[DFT-HSE06] SnGe3S4 [Pm]: calculated smallest direct gap = 1.788 eV; vs experiment: Ge0.75Sn0.25S (Pnma): smallest direct gap 1.43 eV (nanostructure, diffuse reflectance)
[optB88-vdW] RbTlO2 [R-3m]: calculated smallest direct gap = 0.959 eV
[r2SCAN+D3(BJ)] ordered Rb₀.₅Li₀.₅I [Cmcm, no. 63]: calculated smallest direct gap = 4.524 eV
[DFT-PBEsol] CaSbO₂Cl [P2₁/m, no. 11]: calculated smallest direct gap = 3.782 eV
[DD-RSH-CAM] LaLuY₂O₆ (lanthanum lutetium yttrium oxide) [Pm, no. 6], +1% strain applied along the [100] axis: calculated smallest direct gap = 6.738 eV
[DD-RSH-CAM] dolomite (CaMgC₂O₆), +0.5% strain applied along the [0001] axis: calculated smallest direct gap = 10.68 eV
[GW (G0W0 from PBE)] wurtzite GaP [P63mc], at 1 GPa: calculated smallest direct gap = 2.060 eV; vs experiment: GaP (P63mc): band gap 2.19 eV (nanostructure, film, 10 K, photoluminescence excitation)
[r2SCAN+rVV10] Ba₃PdO₄ (barium palladium oxide) [I4/mmm, no. 139]: calculated smallest direct gap = 2.540 eV
[B3PW91] Cd₂InAl₃O₈ (cadmium indium aluminum oxide) [R3̄m, no. 166]: calculated smallest direct gap = 4.026 eV
[DFT-HSE06] CsSnF₂Br [Cm, no. 8], -0.75% strain applied along the [010] axis: calculated smallest direct gap = 3.797 eV
[r2SCAN0] K2BaSrI6 [R3], -0.5% biaxial strain in the (0001) plane: calculated smallest direct gap = 6.123 eV
[DFT-HSE06] Ge₂Si [P3̄m1, no. 164], under biaxial strain of +1.5% in the (0001) plane, other dimensions fixed: calculated smallest direct gap = 0.954 eV
[r2SCAN0] KTaO₃ (potassium tantalum oxide) [Pm3̄m, no. 221], +3.6% [110]/[001] shear strain: calculated smallest direct gap = 5.098 eV; vs experiment: unstrained KTaO3 (Pm-3m): smallest direct gap 4.15 eV (295 K, spectroscopic ellipsometry)
[DFT-HSE06] Sc₂AlN₃ (scandium aluminum nitride) [Immm, no. 71], under uniaxial strain of +3.6% in the [010] direction, other dimensions fixed: calculated smallest direct gap = 2.964 eV, energy relative to the unstrained cell = 13.37 meV/atom, uniaxial stress, positive in tension = 10.89 GPa
[DFT-HSE06] CuPt-ordered In₀.₅Ga₀.₅P [R3m, no. 160], (101̄0) plane strained biaxially by +3%: calculated smallest direct gap = 1.094 eV; vs experiment: unstrained In0.5Ga0.5P (CuPt-ordered, R3m): band gap 1.85 eV (298 K, ordered alloy, smallest gap observed)
[HSEsol] Mg₄HgSe₂Te₃ [Imm2, no. 44], constrained to the Mg₄MnSe₂Te₃ lattice: calculated smallest direct gap = 1.984 eV